DFT results

RS-DDH run on RbZnLuBr6 in P312, No. 149 finished: theoretical lowest direct bandgap = 6.008 eV
PBEsol run on Sr2AlNbO6 in Fm-3m finished: B0 = 180 GPa
rev-vdW-DF2 run on Sn2S3Te in P-3m1, No. 164, (0001) biaxial strain, ε = +1% finished: strain energy = 1.580 meV per atom, average of the two in-plane principal stresses (tension taken as positive) = 0.957 GPa
PBEsol run on InAl4P4Sb in R3m, No. 160 (remark: doubtful) finished: static εr = 11.8
r2SCAN run on Ta3AlC2 MAX phase, under 8 GPa pressure finished: a-axis length = 3.057 angstrom, lattice constant c = 18.98 angstrom, ρ = 12.84 g/cm^3, average nearest-neighbour interatomic distance = 2.280 angstrom, shortest C nearest-neighbour distance = 2.170 angstrom, maximum first-shell C–neighbour separation r_max = 2.193 angstrom [lab value: Ta3AlC2 (P63/mmc) at ambient pressure: a = 3.09, c = 19.135 Å (293 K, diffraction), density = 12.2 g/cm³ (theoretical density from lattice parameters)]
HSE06 run on Sr2RuAlO6 in Fm-3m (remark: not the ground state) finished: heat of formation = -2.41 eV atom⁻¹
r2SCAN run on Hf2NbC3 in P-3m1 finished: lowest Γ-point phonon frequency excluding acoustic modes (imaginary reported as negative) = 116.9 1/cm
MACE-MPA-0 (machine-learned potential) run on Rb2SrCdCl6 in Fm-3m finished: second-order elastic constant C11 = 44.76 GPa, second-order elastic constant C12 = 12.50 GPa, second-order elastic constant C44 = -3.61 GPa
r2SCAN run on RbLi2YCl6 in R-3, at 6 GPa finished: lowest Γ-point phonon frequency excluding acoustic modes (imaginary reported as negative) = 51.46 1/cm, mean high-frequency relative permittivity = 2.755, mean long-wavelength refractive index = 1.660, double refraction (ne − no) = -0.076
MACE-MPA-0 (machine-learned potential) run on Sn4GeTe5 in R-3m, No. 166 finished: heat of formation = -0.26 eV atom⁻¹
r2SCAN run on Ba2GaSn in Amm2, No. 38 (remark: doubtful) finished: electron-phonon resistivity at 300 K = 294.6 μΩ cm
SevenNet-l3i5 (machine-learned potential) run on Al2TaNbSe8 in Immm, No. 71 finished: lowest Γ-point phonon frequency excluding acoustic modes (imaginary reported as negative) = -47.23 1/cm
MVS run on La2Br4ICl in Amm2, at 1 GPa finished: theoretical energy band gap = 2.97 eV
vdW-DF3-opt1 run on LaY3Fe4C4 in I4mm finished: mean density of states in a window of roughly ±0.4 eV centred on EF = 0.858 states/eV per atom
r2SCAN run on Mg2SnSiP4 in I-4, No. 82 (remark: doubtful) finished: conduction-band effective mass = 0.48 m_e
HSE06 run on CsC in P-62m, No. 189 finished: theoretical energy band gap = 4.11 eV
optB88-vdW run on Ca2FeCo3Si2P2 in C2 finished: mean density of states in a window of roughly ±0.2 eV centred on EF = 0.496 states/eV per atom
PBE0 run on Bi2ScO4F in C2/m finished: theoretical lowest direct bandgap = 4.709 eV
TM run on Sr2ZnTe2F2 in P-4m2, No. 115, (100) biaxial strain, ε = +1.2% (remark: doubtful: the cell may not be fully relaxed) finished: strain energy = 4.146 meV per atom
PBEsol run on Ca2VNi2 in C2/m, No. 12 finished: net spin moment = 0.00 μB per atom
PBEsol run on ZrTa5 in Cmmm, No. 65 finished: electron-phonon resistivity at 300 K = 37.2 μΩ cm
r2SCAN run on HfO2 in C2/m, No. 12 finished: static εr = 13.5 [lab value: HfO2 (phase not stated): static permittivity = 25 (bulk value)]
HSE06 run on Sc2ZrN3 in Immm, No. 71 (remark: without LO-TO splitting) finished: highest Γ-point phonon frequency = 564 1/cm
WC run on Zr2MoAu in P4/mmm, +2.25% shear strain between [100] and [001] finished: theoretical energy band gap = 0.00 eV
mTASK run on B2CSe in I-42d, No. 122 finished: harmonic mean of the directional hole effective masses = 0.304 m_e
vdW-DF2 run on K2ZnSe2 in Ibam, No. 72 finished: theoretical energy band gap = 1.85 eV [lab value: band gap = 3.4 eV (powder, diffuse reflectance)]
r2SCAN run on Li3RhO4 in Cmmm, No. 65, (010) biaxial strain, ε = -1% finished: highest Γ-point phonon frequency of the simulation cell = 682.3 1/cm, largest single-site spin moment (m_max) = 0.922 Bohr magnetons, strain energy = 1.029 meV per atom, average of the two in-plane principal stresses (tension taken as positive) = -1.929 GPa
PBEsol run on 27R-SiC, +1% uniaxial strain parallel to [0001] (remark: without LO-TO splitting) finished: highest Γ-point phonon frequency = 925 1/cm [lab value: unstrained SiC (3C (zinc blende), F-43m): highest zone-centre phonon = 797.5 cm⁻¹ (292 K, FTIR reflectance)]
r2SCAN run on hexagonal La2O3, sheared by +2.4% between the [0001] and [11-20] axes (remark: without LO-TO splitting) finished: highest Γ-point phonon frequency = 443 1/cm [lab value: unstrained La2O3 (P-3m1): highest zone-centre phonon = 408 cm⁻¹ (single crystal, Raman spectroscopy)]
PBEsol run on Nowotny–Juza LiZnAs (remark: doubtful) finished: mean high-frequency relative permittivity = 12.66, mean long-wavelength refractive index = 3.558
r2SCAN run on SrRh2P2 in P3221, No. 154 finished: heat of formation = -1.11 eV atom⁻¹
r2SCAN run on HfNbVN3 in Cm, No. 8 finished: heat of formation = -1.32 eV atom⁻¹